Computed values

[AM05] Be5CoO6 (Cm) (remark: not the ground state): magnetic moment = 0.2 μB per atom
[DFT (PBEsol)] TaVCo₂ (P4/mmm, no. 123): magnetic moment = 0.2 μB per atom
[GW (G0W0 from PBE)] matlockite-type SrFCl (P4/nmm, no. 129): calculated smallest direct gap = 8.602 eV
[DFT-LDA] TaWS₂Se₂ (P3m1, no. 156) (remark: doubtful: the average over energy may be far from the value at the Fermi level itself, and can even change the other way): density of states within about 0.4 eV of the Fermi level = 0.355 states/eV per atom
[GW (G0W0 from PBEsol)] NaNbSe₂ (P6₃/mmc, no. 194), +2.4% biaxial strain in the (0001) plane: calculated band gap = 0.8 eV
[PET-OMat-S (machine-learned potential)] WTaS₄ (P-3m1, no. 164) (remark: doubtful: it includes the strain energy of another functional's geometry): formation energy = -0.9 eV per atom
[WC] ordered CdS₀.₅Se₀.₅ (P4/mmm, no. 123), +1% biaxial strain in the (001) plane (remark: doubtful): density of states within about 0.2 eV of the Fermi level = 0.119 states/eV per atom
[DFT (PBEsol)] SrCaSnZrO₆ (F-43m, no. 216): volume = 14 Å³ per atom
[PET-OMat-S (machine-learned potential)] AgAlTe2 (Pm), +3% uniaxial strain along [100]: volume = 29 Å³ per atom; vs experimental value: unstrained AgAlTe2 (I-42d): volume = 29.31 Å³/atom (diffraction)
[DFT (PBE)] Sr₂NbTiO₆ (P4/mmm, no. 123), +2% uniaxial strain along [001]: mean transverse strain = -0.403 %
[r2SCAN meta-GGA] TeMoO₆ (Pm, no. 6) (remark: doubtful): density of states within about 0.2 eV of the Fermi level = 0.059 states/eV per atom
[DFT-LDA] InGaAlSb₃ (P3m1, no. 156): formation energy = -0.1 eV per atom
[mBJ] KLaSiS4 (P21/m), -1.2% biaxial strain in the (001) plane (remark: doubtful): hole mass (harmonic mean over directions) = 0.789 m_e
[DFT-LDA] ZrSn2GeSi2N8 (Pm): volume = 14 Å³ per atom
[DFT (PBEsol)] Mo3Re7 (P3m1): formation energy = 0.1 eV per atom
[PET-OMat-S (machine-learned potential)] ZnSnBi₂ (R3m, no. 160): formation energy = 0.1 eV per atom
[DFT-LDA] FeTeS (P2₁/c, no. 14), -1% uniaxial strain along [010] (remark: doubtful): density of states within about 0.4 eV of the Fermi level = 0.577 states/eV per atom
[PET-OMat-S (machine-learned potential)] TaIr2Ag (Fm-3m) (remark: without LO-TO splitting): highest zone-center phonon = 187 cm⁻¹
[HSE06 hybrid DFT] LuCuAsI (P3m1, no. 156), on the lattice of LuCuPI: calculated band gap = 1.9 eV
[MACE-MPA-0 (machine-learned potential)] Ti₄VN₅ (R-3m, no. 166), +2.25% biaxial strain in the (11-20) plane: volume = 10 Å³ per atom
[MACE-MPA-0+D3(BJ) (machine-learned potential)] Ga₂NAs (P3m1, no. 156), -2.4% biaxial strain in the (0001) plane: volume = 16 Å³ per atom
[DFT-LDA] NiP₂O₆ (P-31m, no. 162) (remark: not the ground state): magnetic moment = 0.2 μB per atom
[HSE06 hybrid DFT] BaGeO₂, 2D slab, on the lattice of PbGeO2: ionization energy = 3.6 eV
[DFT (PBE)] rhombohedral LaGaO3 (R-3c): formation energy = -2.6 eV per atom
[DFT (PBEsol)] NbAs2 (C2/m), +1% uniaxial strain along [100], other dimensions held: calculated band gap = 0.0 eV; vs experimental value: unstrained NbAs2 (C2/m): band gap = 0 eV (a metal, no gap)
[PBE+D3(BJ)] Al3Se2S (Cm): hole mass (harmonic mean over directions) = 0.473 m_e
[DFT (PBE)] Al2Ti (Fm-3m): volume = 20 Å³ per atom; vs experimental value: Al2Ti (Cmmm): volume = 16.09 Å³/atom (diffraction)
[DFT (PBE)] WCrN₂ (P-3m1, no. 164), on the lattice of WMoN2: magnetic moment = 0.4 μB per atom
[PET-OMat-S (machine-learned potential)] PbMoCSn (P3m1) (remark: without LO-TO splitting): highest zone-center phonon = 762 cm⁻¹
[DFT (PBE)] PtFe (Pm-3m) (remark: not the ground state): formation energy = -0.1 eV per atom; vs experimental value: PtFe (P4/mmm): formation enthalpy = -46 kJ/mol (high-temperature direct synthesis calorimetry)
[DFT-LDA] CdCl2 (R-3m), -2% uniaxial strain along [11-20]: volume = 23 Å³ per atom; vs experimental value: unstrained CdCl2 (R-3m): volume = 24.94 Å³/atom (diffraction)
[DFT (PBE)] Hf4Co7Ge6 (Im-3m), -2.4% biaxial strain in the (110) plane: calculated band gap = 0.0 eV